DFT results

formula; space group; system; theory; remark; result; experiment
NaHS; P4/nmm; -; HSE06+D3; -; "a-axis lattice constant 5.318 Å; c 4.062 Å; crystallographic density Dx 1.621 g/cm^3; average distance from each atom to its closest neighbor 1.829 Å"; NaHS (R-3m): density 1.79 g/cm³ (298 K)
ScMn2Ga5; I4/mmm; ferromagnetic order; DFT-PBEsol; -; "a-axis lattice constant 3.886 Å; c 15.57 Å; crystallographic density Dx 7.111 g/cm^3; average distance from each atom to its closest neighbor 2.581 Å"; -
ordered PtS1.6Se0.4; P-3m1; under 2 GPa; HSE06+D3; -; "a-axis lattice constant 3.568 Å; c 24.07 Å; crystallographic density Dx 8.695 g/cm^3; average distance from each atom to its closest neighbor 2.391 Å; shortest Pt nearest-neighbour distance 2.373 Å; d_max from Pt to its first coordination shell 2.462 Å"; -
Ga4TiO8; C2/m; -; DFT (r2SCAN); -; "a-axis lattice constant 12.26 Å; length of lattice vector b 3.032 Å; c 9.517 Å; crystallographic density Dx 5.167 g/cm^3; average distance from each atom to its closest neighbor 1.878 Å; interaxial angle β in the conventional cell 124.3 degrees"; -
In2B2PAs3; Cm; (010) in-plane biaxial strain of +1.5%; DFT (r2SCAN); -; "a-axis lattice constant 13.94 Å; length of lattice vector b 3.724 Å; c 6.856 Å; crystallographic density Dx 5.231 g/cm^3; average distance from each atom to its closest neighbor 2.229 Å; shortest In nearest-neighbour distance 2.521 Å"; -
Ir7Sn; Fm-3m; -; DFT (r2SCAN); -; "a-axis lattice constant 7.806 Å; crystallographic density Dx 20.45 g/cm^3; average distance from each atom to its closest neighbor 2.760 Å; shortest Ir nearest-neighbour distance 2.760 Å; d_max from Ir to its first coordination shell 2.760 Å"; -
In6P3AsSb2; P3m1; -1% uniaxial strain along [0001]; DFT (r2SCAN); -; "a-axis lattice constant 4.361 Å; c 21.19 Å; crystallographic density Dx 5.235 g/cm^3; average distance from each atom to its closest neighbor 2.607 Å; shortest P nearest-neighbour distance 2.539 Å; d_max from P to its first coordination shell 2.626 Å"; -
Ta2Ga2O2BrCl7; P1; -; r2SCAN+rVV10; -; "a-axis lattice constant 6.500 Å; length of lattice vector b 7.711 Å; c 8.079 Å; crystallographic density Dx 4.405 g/cm^3; average distance from each atom to its closest neighbor 2.320 Å"; -
InBi (indium monobismuthide); P4/nmm; +1% [110] uniaxial strain; DFT (r2SCAN); -; "a-axis lattice constant 4.896 Å; c 5.262 Å; crystallographic density Dx 8.526 g/cm^3; average distance from each atom to its closest neighbor 3.091 Å; shortest Bi nearest-neighbour distance 3.091 Å; d_max from Bi to its first coordination shell 3.091 Å"; unstrained InBi (P4/nmm): a = 5.015, c = 4.781 Å
Bi3SbV4O16; P2; (100) in-plane biaxial strain of -1.6%; DFT (r2SCAN); -; "a-axis lattice constant 5.078 Å; length of lattice vector b 11.81 Å; c 5.213 Å; crystallographic density Dx 6.418 g/cm^3; average distance from each atom to its closest neighbor 1.819 Å; shortest V nearest-neighbour distance 1.671 Å"; -
LiNbRhAl; F-43m; -; hybrid DFT (HSE06); -; "a-axis lattice constant 6.095 Å; crystallographic density Dx 6.739 g/cm^3; average distance from each atom to its closest neighbor 2.639 Å"; -
Tl2SeCl4Br2; I4/mmm; -; hybrid DFT (HSE06); -; "a-axis lattice constant 7.201 Å; c 10.36 Å; crystallographic density Dx 4.882 g/cm^3; average distance from each atom to its closest neighbor 2.698 Å; shortest Se nearest-neighbour distance 2.392 Å; d_max from Se to its first coordination shell 2.560 Å"; -
Ti5MoCo4; P4/mmm; -; DFT (r2SCAN); -; "a-axis lattice constant 3.031 Å; c 14.66 Å; crystallographic density Dx 7.038 g/cm^3; average distance from each atom to its closest neighbor 2.578 Å; shortest Ti nearest-neighbour distance 2.535 Å; d_max from Ti to its first coordination shell 3.138 Å"; -
HfTa2TiO8; P2/m; under 7.5 GPa; DFT (r2SCAN); -; "a-axis lattice constant 4.738 Å; length of lattice vector b 3.071 Å; c 9.416 Å; crystallographic density Dx 8.680 g/cm^3; average distance from each atom to its closest neighbor 1.992 Å; shortest Hf nearest-neighbour distance 2.042 Å"; -
Hf2TeSH2Br2; Pm; -; HSE06+D3; -; "a-axis lattice constant 6.140 Å; length of lattice vector b 3.565 Å; c 7.431 Å; crystallographic density Dx 7.194 g/cm^3; average distance from each atom to its closest neighbor 2.372 Å; interaxial angle β in the conventional cell 105.7 degrees"; -
HfTaSeTe3; Pm; (001) in-plane biaxial strain of -2%; r2SCAN+rVV10; -; "a-axis lattice constant 6.399 Å; length of lattice vector b 3.686 Å; c 6.800 Å; crystallographic density Dx 8.501 g/cm^3; average distance from each atom to its closest neighbor 2.708 Å; shortest Se nearest-neighbour distance 2.618 Å"; -
Hg2Be3Se3Te2; Cm; -1% [010] uniaxial strain; hybrid DFT (HSE06); -; "a-axis lattice constant 13.40 Å; length of lattice vector b 3.956 Å; c 9.994 Å; crystallographic density Dx 6.540 g/cm^3; average distance from each atom to its closest neighbor 2.367 Å; shortest Be nearest-neighbour distance 2.210 Å"; -
In2Ga2Sn3; P-1; -; DFT-PBEsol; -; "a-axis lattice constant 4.149 Å; length of lattice vector b 6.818 Å; c 7.177 Å; crystallographic density Dx 6.935 g/cm^3; average distance from each atom to its closest neighbor 2.910 Å"; -
KLuO2; P6_3/mmc; under 5 GPa; hybrid DFT (HSE06); -; "a-axis lattice constant 3.344 Å; c 12.17 Å; crystallographic density Dx 6.933 g/cm^3; average distance from each atom to its closest neighbor 2.360 Å; shortest K nearest-neighbour distance 2.709 Å; d_max from K to its first coordination shell 2.709 Å"; -
MoVTe4; P-3m1; (0001) in-plane biaxial strain of -1%; r2SCAN+rVV10; -; "a-axis lattice constant 3.541 Å; c 28.34 Å; crystallographic density Dx 7.092 g/cm^3; average distance from each atom to its closest neighbor 2.709 Å; shortest Mo nearest-neighbour distance 2.723 Å; d_max from Mo to its first coordination shell 2.723 Å"; -
PtAg3Cu4; Pmm2; (100) in-plane biaxial strain of +0.5%; DFT (r2SCAN); -; "a-axis lattice constant 3.823 Å; length of lattice vector b 3.993 Å; c 7.461 Å; crystallographic density Dx 11.27 g/cm^3; average distance from each atom to its closest neighbor 2.626 Å; shortest Pt nearest-neighbour distance 2.608 Å"; -
D019 Mn3Ga; P63/mmc; at 4 GPa; DFT (r2SCAN); not the ground state; "a-axis lattice constant 5.388 Å; c 4.371 Å; crystallographic density Dx 7.087 g/cm^3; average distance from each atom to its closest neighbor 2.669 Å; smallest separation between any gallium atom and another atom 2.674 Å"; "Mn3Ga (P63/mmc) at ambient pressure: a = 5.401 Å (powder, X-ray diffraction); Mn3Ga (tetragonal, I4/mmm) at ambient pressure: density 7184 kg/m³, or 7.184 g/cm³ (300 K, from X-ray cell)"
Na2LaBiSe4; P2/m; -; DFT-PBEsol; -; "a-axis lattice constant 7.342 Å; length of lattice vector b 4.254 Å; c 7.352 Å; crystallographic density Dx 5.447 g/cm^3; average distance from each atom to its closest neighbor 2.969 Å; interaxial angle β in the conventional cell 109.6 degrees"; -
CaCu4SbAs; Cmmm; at 12 GPa; DFT (r2SCAN); -; "a-axis lattice constant 10.24 Å; length of lattice vector b 10.51 Å; c 3.946 Å; crystallographic density Dx 7.681 g/cm^3; average distance from each atom to its closest neighbor 2.499 Å; shortest Cu nearest-neighbour distance 2.379 Å"; -
CaSnS3; Pm-3m; under 12 GPa; DFT (r2SCAN); -; "a-axis lattice constant 4.745 Å; crystallographic density Dx 3.962 g/cm^3; average distance from each atom to its closest neighbor 2.569 Å; average distance from the Ca site to its 12 nearest neighbors 3.355 Å"; -
WMoO6; -; sheet; hybrid DFT (HSE06); -; "a-axis lattice constant 3.690 Å; length of lattice vector b 3.822 Å; average distance from each atom to its closest neighbor 1.761 Å; thickness excluding van der Waals radii 6.303 Å; shortest W nearest-neighbour distance 1.681 Å; d_max from W to its first coordination shell 2.043 Å"; -
Ti2SnSe6; P-31m; under 2 GPa; r2SCAN+D3(BJ); -; "a-axis lattice constant 6.301 Å; c 5.838 Å; crystallographic density Dx 5.693 g/cm^3; average distance from each atom to its closest neighbor 2.571 Å; shortest Se nearest-neighbour distance 2.558 Å; d_max from Se to its first coordination shell 2.680 Å"; -
YScGaN3; Imm2; -; DFT (r2SCAN); -; "a-axis lattice constant 3.209 Å; length of lattice vector b 4.694 Å; c 9.554 Å; crystallographic density Dx 5.668 g/cm^3; average distance from each atom to its closest neighbor 2.202 Å"; -
SnCl3Br; Pmn21; -; r2SCAN+D3(BJ); -; "a-axis lattice constant 7.738 Å; length of lattice vector b 6.685 Å; c 6.296 Å; crystallographic density Dx 3.110 g/cm^3; average distance from each atom to its closest neighbor 2.328 Å"; -
Pb3CdTe4; R-3m; (0001) in-plane biaxial strain of -2.4%; hybrid DFT (HSE06); -; "a-axis lattice constant 4.423 Å; c 45.41 Å; crystallographic density Dx 8.057 g/cm^3; average distance from each atom to its closest neighbor 3.153 Å; shortest Pb nearest-neighbour distance 3.214 Å; d_max from Pb to its first coordination shell 3.238 Å"; -
CrCo4Ga3; P4/mmm; under 4 GPa; DFT-PBEsol; -; "a-axis lattice constant 2.824 Å; c 11.22 Å; crystallographic density Dx 9.226 g/cm^3; average distance from each atom to its closest neighbor 2.432 Å; shortest Cr nearest-neighbour distance 2.406 Å; d_max from Cr to its first coordination shell 2.406 Å"; -
Sc6WO12; R-3; (0001) in-plane biaxial strain of +2.4%; hybrid DFT (HSE06); -; "a-axis lattice constant 9.479 Å; c 8.596 Å; crystallographic density Dx 4.808 g/cm^3; average distance from each atom to its closest neighbor 2.020 Å; shortest O nearest-neighbour distance 1.924 Å; d_max from O to its first coordination shell 2.266 Å"; unstrained Sc6WO12 (R-3): a = 9.21, c = 8.73 Å